DFT results

Task: estimate the MACE-MPA-0 (machine-learned potential) result for MgScTiCSn (Pmmm) (+1.5% uniaxial strain along [010]) (remark: without LO-TO splitting).
Answer: ω_max(Γ) 421 cm^-1

Task: estimate the Stillinger-Weber (force field) result for Cd4Hg2Se4TeS (Cm) (remark: without LO-TO splitting).
Answer: ω_max(Γ) 342 cm^-1

Q: What does MACE-MPA-0 (machine-learned potential) give for CuIn2AsSe2 (No. 119) ((001) plane strained biaxially by +3%) (remark: without LO-TO splitting)?
A: The ω_max(Γ) is 212 cm^-1.

Task: estimate the r2SCAN meta-GGA result for Y2N (No. 166) (remark: without LO-TO splitting).
Answer: ω_max(Γ) 379 cm^-1

Q: What does PET-OMAD-S (machine-learned potential) give for ZnSnPAs (No. 160) (remark: without LO-TO splitting)?
A: The ω_max(Γ) is 323 cm^-1.

Task: estimate the MACE-MPA-0 (machine-learned potential) result for K2AcLaSe4 (No. 10) (remark: without LO-TO splitting).
Answer: ω_max(Γ) 152 cm^-1

Q: What does PET-OMAD-S (machine-learned potential) give for MgAg2SnSe4 (I-42m) (remark: without LO-TO splitting)?
A: The ω_max(Γ) is 275 cm^-1.

Q: What does PET-MAD-S 1.6 (machine-learned potential) give for D022 TaPd3 (I4/mmm) (+3.6% uniaxial strain along [100], other dimensions held) (remark: without LO-TO splitting)?
A: The ω_max(Γ) is 193 cm^-1.

Task: estimate the PET-OMAD-S+D3(BJ) (machine-learned potential) result for Ag2InGaSe2Te2 (No. 5) ((001) plane strained biaxially by +1%) (remark: without LO-TO splitting).
Answer: ω_max(Γ) 226 cm^-1

Task: estimate the DFT (PBEsol) result for AgNi2AlO4 (No. 121) (at the lattice parameters of AgZn2AlO4) (remark: without LO-TO splitting).
Answer: ω_max(Γ) 669 cm^-1

Task: estimate the PET-OMat-S (machine-learned potential) result for Ga3AlN4 (No. 160) (+1.6% [11-20] uniaxial strain, lateral dimensions fixed) (remark: without LO-TO splitting).
Answer: ω_max(Γ) 742 cm^-1

Q: What does r2SCAN meta-GGA give for FrNa2AsS4 (No. 121) (remark: without LO-TO splitting)?
A: The ω_max(Γ) is 402 cm^-1.

Q: What does PET-OMAD-S (machine-learned potential) give for Rb2Te5 (C2/m) (remark: without LO-TO splitting)?
A: The ω_max(Γ) is 137 cm^-1.

Q: What does r²SCAN+D3(BJ) give for HfTiSe2Te2 (No. 6) ((100) plane strained biaxially by +1.5%) (remark: without LO-TO splitting)?
A: The ω_max(Γ) is 262 cm^-1.

Q: What does rVV10 give for V2Se (P4/nmm) (on the lattice of Ta2Se) (remark: without LO-TO splitting)?
A: The ω_max(Γ) is 305 cm^-1.

Task: estimate the EAM (force field) result for Ti3MoCuNi (I4/mmm) (+1% biaxial strain in the (110) plane) (remark: without LO-TO splitting).
Answer: ω_max(Γ) 284 cm^-1

Q: What does DFT (PBEsol) give for stannite-type Cu2ZnGeS4 (+0.8% uniaxial strain parallel to [001]) (remark: without LO-TO splitting)?
A: The ω_max(Γ) is 367 cm^-1.

Task: estimate the HSE06 hybrid DFT result for Zn2Ga2O5 (No. 160) ((10-10) plane strained biaxially by +1.5%) (remark: without LO-TO splitting).
Answer: ω_max(Γ) 688 cm^-1

Q: What does r2SCAN meta-GGA give for Na2CdF6 (No. 225) (remark: without LO-TO splitting)?
A: The ω_max(Γ) is 516 cm^-1.

Task: estimate the r²SCAN+D4 result for Al2B3N5 (No. 119) (under 4 GPa pressure) (remark: without LO-TO splitting).
Answer: ω_max(Γ) 1157 cm^-1

Task: estimate the r²SCAN+D3(BJ) result for YLiSTe (R-3m) (remark: without LO-TO splitting).
Answer: ω_max(Γ) 329 cm^-1

As measured, unstrained SnS2 (P-3m1) has a highest zone-centre phonon of 339 cm⁻¹ (single crystal, room-temperature far-infrared reflectivity).
Task: estimate the DFT-LDA result for 2H-SnS2 (No. 164) (+0.75% shear deformation between [0001] and [11-20]) (remark: doubtful: it relaxed to a cell whose proportions differ from the given one's by over 8%; without LO-TO splitting).
Answer: ω_max(Γ) 335 cm^-1

Q: What does DFT (PBEsol) give for Ti4ZrV3C4 (R3m) (remark: without LO-TO splitting)?
A: The ω_max(Γ) is 732 cm^-1.

Q: What does rVV10 give for VInSbF6 (P3) (+1% biaxial strain in the (0001) plane) (remark: without LO-TO splitting)?
A: The ω_max(Γ) is 390 cm^-1.

Q: What does HSE06 hybrid DFT give for Ti3AuN (Pm-3m) (+2% biaxial strain in the (001) plane) (remark: without LO-TO splitting)?
A: The ω_max(Γ) is 705 cm^-1.

Task: estimate the r²SCAN+D3(BJ) result for In3AlTe6 (No. 8) (remark: without LO-TO splitting).
Answer: ω_max(Γ) 380 cm^-1

In the lab, unstrained BiVO4 (I41/amd) shows a highest zone-centre phonon of 858 cm⁻¹ (Raman).
Q: What does HSE06 hybrid DFT give for tetragonal zircon BiVO4 (I41/amd) (+0.75% biaxial strain in the (001) plane) (remark: without LO-TO splitting)?
A: The ω_max(Γ) is 898 cm^-1.

Task: estimate the r2SCAN meta-GGA result for Sn6GeSi3 (No. 160) (remark: without LO-TO splitting).
Answer: ω_max(Γ) 379 cm^-1

Task: estimate the DFT (PBEsol) result for δ-WN ((10-10) plane strained biaxially by +1%) (remark: without LO-TO splitting).
Answer: ω_max(Γ) 465 cm^-1

Q: What does DFT (PBEsol) give for Sr2CoO3 (No. 71) (remark: without LO-TO splitting)?
A: The ω_max(Γ) is 619 cm^-1.

Task: estimate the HSE06 hybrid DFT result for Cs3SO4F (P-43m) (remark: without LO-TO splitting).
Answer: ω_max(Γ) 1109 cm^-1

Q: What does DFT (PBEsol) give for Sr3V2O8 (R-3m) (+3% biaxial strain in the (10-10) plane, other dimensions held) (remark: without LO-TO splitting)?
A: The ω_max(Γ) is 856 cm^-1.